Q: What does DFT-HSE06 give for In2C (space group P63/mmc, hexagonal) (remark: doubtful)?
A: The calculated energy gap is 0.21 eV.

Q: What does DFT-HSE06 give for HfTi2SiO8 (space group Cmm2, orthorhombic) (P = 3 GPa)?
A: The V/N is 10.1 Å³ per atom.

Task: estimate the DFT-PBEsol result for TmBi2O4Br (space group P4/mmm).
Answer: V/N 16.8 Å³ per atom
In experiments on it, the volume is 16.95 Å³/atom (diffraction).

Q: What does DFT-r2SCAN give for LiZrBi (space group P4/nmm, tetragonal)?
A: The lowest Γ-point phonon frequency excluding acoustic modes (imaginary reported as negative) is 68.86 cm-1.

Task: estimate the HSEsol result for Na3MnH6 (space group R-3, rhombohedral) (-3.6% (11-20) biaxial strain).
Answer: calculated energy gap 2.33 eV

Q: What does DFT-HSE06 give for GaAl2B2N5 (space group Cm) (+1.8% shear strain between [001] and [010])?
A: The mean distance to the closest neighbouring atom is 1.677 angstrom, the distance from boron to the closest atom in its first coordination shell is 1.562 angstrom and the maximum first-shell B–neighbour separation r_max is 1.726 angstrom.

Q: What does DFT (LDA) give for Pd3Ga2B (space group Pmm2)?
A: The density of states N(E) averaged over approximately EF ± 0.2 eV is 0.352 states/eV per atom.

Task: estimate the DFT-PBEsol result for Ga3Al2N4P (space group R3m) (+1% biaxial strain in the (10-10) plane).
Answer: density of states N(E) averaged over approximately EF ± 0.2 eV 0.071 states/eV per atom, total energy per atom referenced to zero strain 2.533 meV per atom and mean in-plane normal stress in the tension-positive convention 3.184 GPa

Q: What does DFT-PBEsol give for calcium fluoride (space group Fm-3m, cubic)?
A: The G_VRH is 42.12 GPa, the VRH Young's modulus is 108.9 GPa, the elastic tensor component C11 is 166.5 GPa, the elastic tensor component C12 is 48.23 GPa, the elastic tensor component C44 is 33.47 GPa and the isotropic Poisson ratio (VRH) is 0.293.
Experimentally, it has a shear modulus of 42 GPa (cubic, polycrystal, 293 K), a Young's modulus of 111 GPa (polycrystal), a C11 of 164.2 GPa (298 K, adiabatic), a C12 of 43.98 GPa (single crystal, 298 K), a C44 of 33.7 GPa (single crystal, 298 K, adiabatic) and a Poisson's ratio of 0.29 (fluorite, isotropic polycrystal average).

Q: What does CHGNet 0.3.0 (machine-learned potential) give for WC-type zirconium monotelluride (uniaxial strain ε = +1.5% along [11-20]) (remark: doubtful: it relaxed to a cell whose proportions differ from the given one's by over 8%)?
A: The V/N is 24.4 Å³ per atom.
Measurements on unstrained ZrTe (P-6m2) find a volume of 23.68 Å³/atom (diffraction).

Q: What does DFT-PBEsol give for Ga3BP4 (space group Pmm2, orthorhombic)?
A: The longitudinal acoustic velocity (polycrystalline average) is 6.755 km s⁻¹, the aggregate shear-wave velocity VS is 4.010 km s⁻¹ and the elastic-constant Debye temperature TD is 507.6 K.

Q: What does DFT-PBEsol give for Pb6HgTe7 (space group I4/mmm, tetragonal) (remark: without LO-TO splitting)?
A: The highest optical phonon frequency at Γ is 125 cm-1.

Task: estimate the PET-MAD-S 1.6 (machine-learned potential) result for Cs2SrF4 (space group I4/mmm).
Answer: lowest Γ-point phonon frequency excluding acoustic modes (imaginary reported as negative) 38.68 cm-1

Q: What does DFT-HSE06 give for PbSn3Te2Se2 (space group Cmmm) (remark: doubtful: it includes the strain energy of another functional's geometry)?
A: The energy of mixing ΔE_mix (reference states: PbSn3Te4 and PbSn3Se4, both in space group Cmmm) is 41.38 meV per atom.

Task: estimate the rVV10 result for ZnN6 (space group P21/c) (+2% biaxial strain in the (001) plane).
Answer: total energy per atom referenced to zero strain 1.476 meV per atom and mean in-plane normal stress in the tension-positive convention 0.826 GPa

Task: estimate the SOGGA result for MoW5Ru2C2N2 (space group C2, monoclinic).
Answer: V/N 11.9 Å³ per atom

Q: What does PET-OMat-S (machine-learned potential) give for CoPt2Sn (space group P4/mmm, tetragonal) (remark: not the ground state)?
A: The lowest Γ-point phonon frequency excluding acoustic modes (imaginary reported as negative) is 63.05 cm-1.

Task: estimate the SCAN result for hexagonal diamond tin (space group P63/mmc, hexagonal) (biaxially strained by -1.5% in the (0001) plane, cell otherwise fixed).
Answer: density of states N(E) averaged over approximately EF ± 0.2 eV 0.055 states/eV per atom

Q: What does DFT-HSE06 give for Hf2Ru (space group P-3m1)?
A: The formation energy is -0.36 eV per atom.

Q: What does DFT-r2SCAN give for NiAlGe (space group F-43m, cubic)?
A: The cell parameter a is 5.590 angstrom, the D_calc is 6.019 g/cm^3 and the mean distance to the closest neighbouring atom is 2.421 angstrom.

Q: What does rev-vdW-DF2 give for WCl6 (space group R-3) (at 8 GPa) (remark: without LO-TO splitting)?
A: The highest optical phonon frequency at Γ is 434 cm-1.
Measurements on WCl6 (R-3) at ambient pressure find a highest zone-centre phonon of 409 cm⁻¹ (powder, 295 K, FT-Raman).

Task: estimate the DFT-PBEsol result for Sc2PdAg (space group Immm, orthorhombic).
Answer: density of states N(E) averaged over approximately EF ± 0.4 eV 0.833 states/eV per atom

Q: What does DFT-PBEsol give for Si5C (space group I-4m2, tetragonal)?
A: The V/N is 16.3 Å³ per atom.

Task: estimate the HSEsol result for MoRu2Ni (space group P-6m2, hexagonal) (P = 3 GPa).
Answer: density of states N(E) averaged over approximately EF ± 0.2 eV 0.887 states/eV per atom and mean Fermi speed 3.995 10⁵ m/s